Simulation summary

At the r²SCAN level, monoclinic Ag3 Bi1 Mg2 O6 (space group No. 12) shows a computed lowest direct band-gap energy E_dir of 0.682 eV.
At the HISS level, trigonal Bi1 F6 Hg1 Li1 (space group No. 143) (-0.5% uniaxial strain along [0001]) shows a computed lowest direct band-gap energy E_dir of 6.298 eV.
According to r²SCAN, cubic As1 Li2 Na1 (space group No. 225) has a computed lowest direct band-gap energy E_dir of 2.460 eV.
According to HISS, monoclinic Cd1 Cu2 Se1 Si1 Te3 (space group No. 8) (-3% uniaxial strain along [100]) has a computed lowest direct band-gap energy E_dir of 1.738 eV, a strain energy Es of 5.408 meV atom⁻¹ and a uniaxial stress σ (positive in tension) of -2.183 GPa.
According to HSE06, monoclinic Ca2 La1 Nb1 O6 (space group No. 12) has a computed lowest direct band-gap energy E_dir of 4.691 eV.
At the HSE06 level, Ti3N4 (space group R-3m) shows a computed lowest direct band-gap energy E_dir of 0.626 eV and a hole effective mass (harmonic mean over directions) of 0.275 m₀.
According to HSE06, CsRbAu2Te2Se4 (space group C2) (+1% uniaxial strain along [100]) has a computed lowest direct band-gap energy E_dir of 2.005 eV.
According to HSE06, orthorhombic lanthanum lutetium oxide (space group No. 62) (-2% uniaxial strain along [100]) has a computed lowest direct band-gap energy E_dir of 6.320 eV. When LaLuO3 (Pnma) is measured, the optical gap is 5.6 eV (at an unstated temperature, on a single crystal).
At the HLE16 level, tetragonal Cs1 K1 Li4 Rb2 Te4 (space group No. 107) (-0.75% biaxial strain in the (001) plane) shows a computed lowest direct band-gap energy E_dir of 3.696 eV.
At the r²SCAN level, orthorhombic Hf1 O4 Sn1 (space group No. 31) shows a computed lowest direct band-gap energy E_dir of 1.933 eV.
At the SCAN level, stannite copper zinc germanium sulfide (space group No. 121) (+0.8% uniaxial strain along [001]) shows a computed lowest direct band-gap energy E_dir of 0.721 eV. When unstrained Cu2ZnGeS4 (stannite, I-42m) is measured, the band gap is 2.25 eV (300 K, direct).
According to r²SCAN, cubic F6 Sn1 Zr1 (space group No. 225) has a computed lowest direct band-gap energy E_dir of 4.579 eV.
At the r2SCANh level, rock-salt NaBr (space group Fm-3m) (+1.12% shear strain between [110] and [001]) shows a computed lowest direct band-gap energy E_dir of 5.661 eV, a strain energy Es of 0.117 meV atom⁻¹ and a τ of 0.123 GPa. Measurements on unstrained NaBr (rock-salt, Fm-3m) find a band gap of 7.5 eV (approximate).
At the HSE06 level, rhombohedral bismuth sulfide (space group No. 167) (-0.8% uniaxial strain along [0001]) shows a computed lowest direct band-gap energy E_dir of 2.095 eV, a strain energy Es of 0.152 meV atom⁻¹ and a uniaxial stress σ (positive in tension) of -0.216 GPa. In experiments on Bi2S3 (Pnma), the smallest direct gap is 1.7 eV (electrodeposited film).
At the HSE06 level, orthorhombic Cd1 Cl1 I3 Rb2 (space group No. 71) shows a computed lowest direct band-gap energy E_dir of 3.034 eV.
At the DD-r2SCANH level, tetragonal Cd1 Hg1 Te4 Zn2 (space group No. 115) shows a computed lowest direct band-gap energy E_dir of 1.454 eV.
At the PBEsol level, rhombohedral Br6 Ca1 K2 Pb1 (space group No. 146) shows a computed lowest direct band-gap energy E_dir of 3.839 eV.
According to HLE16, trigonal Ni1 O6 S1 Sr1 (space group No. 149) has a computed lowest direct band-gap energy E_dir of 1.099 eV.
At the PBEsol level, cubic zinc telluride (space group No. 216) (-1.5% biaxial strain in the (001) plane) shows a computed lowest direct band-gap energy E_dir of 1.255 eV. Measurements on unstrained ZnTe (cubic, F-43m) find a band gap of 2.26 eV (300 K).
According to r2SCAN+rVV10, orthorhombic perovskite MgTiO3 (space group Pnma) has a computed lowest direct band-gap energy E_dir of 2.876 eV. In experiments on MgTiO3 (R-3), the band gap is 3.7 eV (298 K).
At the DD-RSH-CAM level, rhombohedral Bi1 Li1 Te2 (space group No. 166) shows a computed lowest direct band-gap energy E_dir of 1.503 eV.
According to HSE06, zinc blende boron nitride has a computed lowest direct band-gap energy E_dir of 10.60 eV. As measured, BN (hexagonal (layered), P63/mmc) has a smallest direct gap of 6.42 eV (film, 300 K, photocurrent excitation spectroscopy).
According to HSE06, orthorhombic F7 Lu1 Na1 Y1 (space group No. 38) has a computed lowest direct band-gap energy E_dir of 8.114 eV.
According to DSH+SOC, tetragonal Ba1 Cu2 O2 (space group No. 141) (+4.5% shear strain between [001] and [100]) has a computed lowest direct band-gap energy E_dir of 3.378 eV.
At the HSE06 level, tetragonal Ba3 S7 Ti2 (space group No. 139) (remark: doubtful) shows a computed lowest direct band-gap energy E_dir of 0.792 eV.
According to HSE06, M-yttrium tantalate (space group No. 15) has a computed lowest direct band-gap energy E_dir of 5.913 eV. As measured, it has a band gap of 5.0 eV (transmittance).
According to HSE06, orthorhombic K2 Li2 Se4 Ti1 (space group No. 21) (+1.5% shear strain between [100] and [001]) has a computed lowest direct band-gap energy E_dir of 2.703 eV.
At the PBEsol0 level, rhombohedral B1 Br2 Cd2 O3 Rb1 (space group No. 155) shows a computed lowest direct band-gap energy E_dir of 5.312 eV.
At the PBEsol level, orthorhombic Bi1 Li2 Rb4 Sb1 (space group No. 38) shows a computed lowest direct band-gap energy E_dir of 0.724 eV.
According to HISS, orthorhombic Ba4 Se1 Te3 (space group No. 65) (on the lattice of Pb4SeTe3) has a computed lowest direct band-gap energy E_dir of 1.857 eV.
At the vdW-DF-cx level, BiSb3STe5 (space group Pm) (+2.4% uniaxial strain along [001]) shows a computed lowest direct band-gap energy E_dir of 0.273 eV.
According to r2SCANh, trigonal Al3 B1 N3 P1 (space group No. 156) has a computed lowest direct band-gap energy E_dir of 2.477 eV.